gamma-TaNO, Re dopant on a Ta site (ReTa) (next to 3 N and 3 O), substitution level 1/12 | DFT (LDA) | calculated largest gap near E<sub>F</sub>: 1.616 eV | calculated energy gap between occupied and unoccupied states: 0.193 eV [measured: undoped TaNO (C2/m): optical gap 2.15 eV (roughly, at an unstated temperature)]
In2Al4As3Sb3 (P3m1) | r2SCAN50 | calculated largest gap near E<sub>F</sub>: 2.450 eV | calculated energy gap between occupied and unoccupied states: 2.450 eV
Cd1 Cl3 F1 Rb2 (Immm), Na dopant on a Rb site (NaRb), substitution level 1/10 | GW (G₀W₀@r2SCAN) | calculated largest gap near E<sub>F</sub>: 6.163 eV | calculated energy gap between occupied and unoccupied states: 6.163 eV
Pb4 S3 Se2 Sn1 (Cm), P dopant on a Se site (PSe) (next to 6 Pb), substitution level 1/6 | DFT-r2SCAN | calculated largest gap near E<sub>F</sub>: 0.348 eV | calculated energy gap between occupied and unoccupied states: 0.000 eV
S7 Se1 Sn2 Zr2 (Pm), neutral missing S atom (VS) (site 5 of 5), periodic cell with 24 atoms | B3LYP | calculated largest gap near E<sub>F</sub>: 1.457 eV | calculated energy gap between occupied and unoccupied states: 1.457 eV
Cs2HgI4 (P21), neutral Cs interstitial, 28-atom cell | DD-PBE0 | calculated largest gap near E<sub>F</sub>: 1.805 eV | largest local spin magnetic moment μ<sub>spin</sub>: 0.286 μB
MgZnSe2 (P3m1) | DFT-PBEsol | calculated largest gap near E<sub>F</sub>: 1.584 eV | calculated energy gap between occupied and unoccupied states: 1.584 eV
In5AlP2As4 (P3m1), Te substituting for P (next to 3 Al and 1 In), 1 in 8 | DFT-HSE06 | calculated largest gap near E<sub>F</sub>: 0.651 eV | calculated energy gap between occupied and unoccupied states: 0.000 eV
aluminum orthoarsenate (P2<sub>1</sub>) | r2SCANh | calculated largest gap near E<sub>F</sub>: 6.007 eV | calculated energy gap between occupied and unoccupied states: 6.007 eV
iron trichloride (P1) | r2SCAN+D3(BJ) | calculated largest gap near E<sub>F</sub>: 1.796 eV | calculated energy gap between occupied and unoccupied states: 1.796 eV
RbNaSe (P4/nmm), neutral Na-on-Rb antisite, 24-atom cell | DFT-HSE06 | calculated largest gap near E<sub>F</sub>: 2.695 eV | calculated energy gap between occupied and unoccupied states: 2.695 eV
Mg2 Se3 Te2 Zn3 (Cm), neutral Te on the Se site (TeSe) (site 3 of 3), periodic cell with 30 atoms | DFT-PBEsol | calculated largest gap near E<sub>F</sub>: 1.413 eV | calculated energy gap between occupied and unoccupied states: 1.413 eV
Ge1 In1 N3 Zn1 (P2<sub>1</sub>) | DD-r2SCANH | calculated largest gap near E<sub>F</sub>: 2.410 eV | calculated energy gap between occupied and unoccupied states: 2.410 eV
Hg1 Pb7 Te8 (Pmmm), neutral missing Pb atom (VPb) (site 2 of 4), periodic cell with 32 atoms | DFT-HSE06 | calculated largest gap near E<sub>F</sub>: 0.506 eV | calculated energy gap between occupied and unoccupied states: 0.000 eV
Br5 Cs3 Li2 (Cm) | DFT-HSE06 | calculated largest gap near E<sub>F</sub>: 5.459 eV | calculated energy gap between occupied and unoccupied states: 5.459 eV
Au1 Cs5 O2 Se1 (P4/mmm), neutral Au on the Se site (AuSe), periodic cell with 36 atoms | r2SCAN+D4 | calculated largest gap near E<sub>F</sub>: 1.059 eV | calculated energy gap between occupied and unoccupied states: 0.000 eV
distrontium stannate (P4<sub>2</sub>/ncm), Pd dopant on a Sn site (PdSn), substitution level 1/4 | DFT-HSE06 | calculated largest gap near E<sub>F</sub>: 2.561 eV | calculated energy gap between occupied and unoccupied states: 2.561 eV [measured: undoped Sr2SnO4 (Cmce): optical gap 4.6 eV (roughly, at an unstated temperature, by optical absorption)]
hexagonal YGaO<sub>3</sub> (P6<sub>3</sub>cm), Hg dopant on a Ga site (HgGa), substitution level 1/6 | DFT-HSE06 | calculated largest gap near E<sub>F</sub>: 2.849 eV | calculated energy gap between occupied and unoccupied states: 1.269 eV | cell spin magnetic moment: 1 μB | largest local spin magnetic moment μ<sub>spin</sub>: 0.198 μB
α-cadmium diphosphide, Te dopant on a P site (TeP) (site 2 of 2), substitution level 1/16 | DFT-HSE06 | calculated largest gap near E<sub>F</sub>: 1.301 eV | calculated energy gap between occupied and unoccupied states: 0.000 eV [measured: undoped CdP2 (P43212): band gap 2.06 eV (single crystal, 300 K)]
Al2 As1 In2 Sb3 (P3m1), neutral As on the Sb site (AsSb) (site 1 of 3), periodic cell with 32 atoms | DFT-HSE06 | calculated largest gap near E<sub>F</sub>: 0.361 eV | calculated energy gap between occupied and unoccupied states: 0.361 eV
HHgOF (P212121), Zn substituting for Hg, 1 in 8 | HSE06+D3(BJ) | calculated largest gap near E<sub>F</sub>: 3.088 eV | calculated energy gap between occupied and unoccupied states: 3.088 eV
Pb8 Se3 Te5 (P-4m2), Au dopant on a Pb site (AuPb) (site 1 of 4), substitution level 1/16 | DFT-HSE06 | calculated largest gap near E<sub>F</sub>: 0.615 eV | calculated energy gap between occupied and unoccupied states: 0.000 eV
N12 P6 Se1 Zn4 (I-43m), C dopant on a N site (CN), substitution level 1/24 | DFT-r2SCAN | calculated largest gap near E<sub>F</sub>: 2.842 eV | calculated energy gap between occupied and unoccupied states: 1.552 eV
Mg1 Mo1 N2 (P6<sub>3</sub>/mmc), W dopant on a Mo site (WMo), substitution level 1/8 | r2SCAN+SOC | calculated largest gap near E<sub>F</sub>: 0.811 eV | calculated energy gap between occupied and unoccupied states: 0.811 eV